Calculated properties

## Co2ZrO4 [P41]
PBE+U results
unit cell dimension a: 6.221 angstrom
unit-cell parameter c: 8.719 angstrom

## Cs3LuCl3Br3 [R3m], at 1.5 GPa
DFT-PBEsol results
change in cell volume: -9.694 %

## CrAsSe4, two-dimensional structure, -3% biaxial strain in its plane
HSEsol results
remark: doubtful: the k-mesh, or the interpolation on it, may be too coarse
total magnetic moment per atom: 0.4 μB per atom

## WMoS2Se2 [P-6m2], +2% uniaxial strain along [1-100], other dimensions held
DFT (LDA) results
ΔE vs. the undeformed cell: 4.981 meV per atom
uniaxial stress (+ tensile, − compressive): 4.272 GPa

## HfTiCSi [Pmn21], -1.2% biaxial strain in the (001) plane
PET-OMAD-S (machine-learned potential) results
ΔE vs. the undeformed cell: 5.126 meV per atom
avg. in-plane stress (+ = tension): -5.300 GPa

## MgLa2TiO6 [P21/c], +1.6% uniaxial strain along [100]
DFT-PBEsol results
unit cell dimension a: 5.612 angstrom
lattice parameter b: 5.543 angstrom
unit-cell parameter c: 9.585 angstrom
calculated density: 6.117 g/cm³
mean NN distance: 2.056 angstrom
min. La–1NN distance: 2.392 angstrom
experiment: MgLa2TiO6 (P21/c): a = 5.564 Å (powder XRD, on the paper's own axes)

## Cd3Zn5S8 [P3m1]
SevenNet-l3i5 (machine-learned potential) results
formation energy per atom: -0.7 eV/atom

## ZrSi2O6 [C222]
r2SCAN+rVV10 results
remark: doubtful
reciprocal of the direction-averaged inverse hole effective mass: 1.915 mₑ

## MnCoS [F-43m]
DFT-PBE results
density of states within about 0.2 eV of the Fermi energy: 0.706 states/eV per atom
Fermi velocity averaged over the Fermi surface: 2.225 10⁵ m/s
spin polarisation in the vicinity of the Fermi level: 97.76 %
largest local spin magnetic moment μ_spin: 3.319 μ_B

## In3Ag5O4 [C2/m], at 3 GPa
DFT-PBEsol results
longest O bond length in the first coordination shell: 2.202 angstrom
change in cell volume: -4.385 %

## tungsten disulphide [P63/mmc], +1.2% biaxial strain in the (0001) plane
optB86b-vdW results
ΔE vs. the undeformed cell: 4.462 meV per atom
avg. in-plane stress (+ = tension): 3.387 GPa

## cubic PZO [Pm-3m]
DFT-PBE results
cell volume per atom: 15 Å³/atom
experiment: PbZrO3 (Pbam): volume = 14.25 Å³/atom (300 K, diffraction)